AgCrS2 (R3m); PBEsol; a-axis lattice constant: 3.475 Å; unit-cell edge length c: 19.99 Å; ρ_calc: 5.338 g/cm³; average nearest-neighbor distance: 2.374 Å; minimum interatomic distance: 2.354 Å [experiment: a = 3.499, c = 20.549 Å (trigonal layered R3m, ceramic, 300 K, powder XRD)]
half-Heusler ScPtSb (F-43m), Ca substituting for Sc, 1 in 16; PET-OMAD-S (machine-learned potential); substitutional energy: 0.75 eV
ordered Ta0.5Nb0.5P(010) surface (Pc, no. 7), 4.7 Å film; PBEsol; average nearest-neighbor distance: 2.483 Å; film thickness t from the outermost nuclear positions: 3.798 Å; minimum interatomic distance: 2.445 Å
CdGe3S4 (R3m, no. 160); MACE-MPA-0 (machine-learned potential); bulk modulus: 20 GPa
4H-zinc(II) sulfide (P6_3mc, no. 186), As_S defect (site 2 of 2), 1 in 16; PBEsol; a-axis lattice constant: 3.786 Å; unit-cell edge length c: 12.52 Å; average nearest-neighbor distance at the 4-coordinate dopant site: 2.387 Å; ΔV/V (per-atom volumes): 0.762 %
w-indium(III) nitride(10-10) surface, 12.4 Å film; PBE; valence band maximum below the vacuum level: 5.13 eV
V2Cl (C222); r2SCAN+rVV10; density of states N(E) averaged over approximately E_F ± 0.2 eV: 0.914 states/eV per atom; average Fermi velocity: 2.515 10⁵ m/s
L11 PdPt; PBE; density of states N(E) averaged over approximately E_F ± 0.2 eV: 1.806 states/eV per atom; average Fermi velocity: 3.507 10⁵ m/s
LaMn2Si2 (I4/mmm, no. 139), Ga_Si defect, 1 in 10; PET-OMat-S (machine-learned potential); substitutional energy: 0.88 eV
RuNi2Si6 (P-3m1); PET-OMat-S (machine-learned potential); modulus of rigidity (Hill average): 31.46 GPa; VRH-averaged elastic modulus E: 88.30 GPa; elastic stiffness coefficient c11: 187.5 GPa; elastic stiffness coefficient c12: 130.3 GPa; elastic stiffness coefficient c13: 126.3 GPa; elastic stiffness coefficient c33: 232.8 GPa
ahrensite (ferrous orthosilicate), Al_Si defect, 1 in 4; PBE; a-axis lattice constant: 8.279 Å; average nearest-neighbor distance at the 4-coordinate dopant site: 1.796 Å; ΔV/V (per-atom volumes): 0.962 %
Co9Ir2Rh (P-62m, no. 189); RPBE; net magnetization: 1.39 μB/atom
C54 TiSi2 (Fddd), (100) surface, 3.6 Å film; PBEsol; average nearest-neighbor distance: 2.454 Å; film thickness t from the outermost nuclear positions: 2.221 Å; minimum interatomic distance: 2.440 Å
ordered MoS1.5Se0.5 (Pmm2, no. 25), neutral Se_i defect, 24-atom cell, from the pure elements; LDA (remark: doubtful: it includes the strain energy of another functional's geometry); defect formation enthalpy ΔH_f: 2.33 eV
B2NbO8Ta (I-4m2, no. 119); PBE; static ε_r: 16.6
delta-titanium mononitride(110) surface, 10.3 Å film; r2SCAN; electron work function: 3.00 eV [experiment: TiN (Fm-3m): work function 3.74 eV (approximate value)]
ordered Sc0.5Al0.5N (P4/mmm, no. 123); PBEsol (remark: doubtful: it includes the strain energy of another functional's geometry); E_f: -1.54 eV atom⁻¹
ordered Si0.5Ge0.5O2 (Cmmm, no. 65); HSE06@PBE; theoretical maximum gap around the Fermi energy: 4.635 eV; theoretical occupied-unoccupied gap: 4.635 eV
rhombohedral BFO, Pb_Bi defect, 1 in 6; PBE; substitutional energy: 0.76 eV
NbW2MoSe8 (Pmm2), neutral Se vacancy (next to 2 Nb and 1 W), 24-atom cell, from the pure elements; PBE+D3(BJ); defect formation enthalpy ΔH_f: 2.71 eV
H2MnO2 (C2/m, no. 12); LDA+U; highest spin magnetic moment among all atomic sites: 4.595 Bohr magnetons [experiment: H2MnO2 (trigonal, P-3m1): ordered moment 4.9 μB (for Mn, 4.2 K)]
C4Hf7N4Ti (Pmm2, no. 25), Zr_Hf defect (site 5 of 5), 1 in 14; PBE; substitutional energy: 0.15 eV
HfSnS4 (C2/m), sheet, 1 layer; PBE+D3(BJ); CBM depth below vacuum: 6.20 eV
C4Si3W (P3m1, no. 156); PET-MAD-S 1.6 (machine-learned potential); minimum optical phonon frequency ω_min at the Γ point (imaginary modes negative): 112.0 cm^-1
ordered Hf0.5Zr0.5S2 (P2/m, no. 10), sheet, 2 layers; LDA; valence band maximum below the vacuum level: 6.49 eV
wurtzite copper(I) hydride, neutral O_i defect, 48-atom cell, Cu-rich; r2SCAN (remark: doubtful: it includes the strain energy of another functional's geometry); defect formation enthalpy ΔH_f: -0.91 eV
HfCr3N4 (Pm-3m), Nb substituting for Cr, 1 in 12; PBEsol (remark: not the ground state; doubtful); density of states N(E) averaged over approximately E_F ± 0.4 eV: 0.404 states/eV per atom; total spin magnetic moment of the cell: 30.2 Bohr magnetons
AgBiP2Se6 (P2_1, no. 4); LDA; theoretical energy band gap: 1.54 eV [experiment: AgBiP2Se6 (R-3): band gap 1.6 eV (an indirect gap, at 20 K, by optical transmission, on a thin flake)]
layered Li2MnO3 (C2/m, no. 12), neutral V_Mn defect, 36-atom cell; LDA (remark: doubtful: the moment doesn't fit the electron count, so bands are partly filled on this k-mesh); total spin magnetic moment of the cell: 0.757 Bohr magnetons; highest spin magnetic moment among all atomic sites: 2.526 Bohr magnetons
CuNi(001) surface (P4/nmm, no. 129), 14.1 Å film; PBEsol; average nearest-neighbor distance: 2.453 Å; film thickness t from the outermost nuclear positions: 12.23 Å; minimum interatomic distance: 2.431 Å
BrINbO (C2, no. 5), sheet, 1 layer; r2SCAN+rVV10; theoretical E_g (direct): 1.180 eV
ordered Zr0.5Ti0.5N(110) surface (P4/mmm, no. 123), 6.6 Å film; BLYP; theoretical energy band gap: 0.00 eV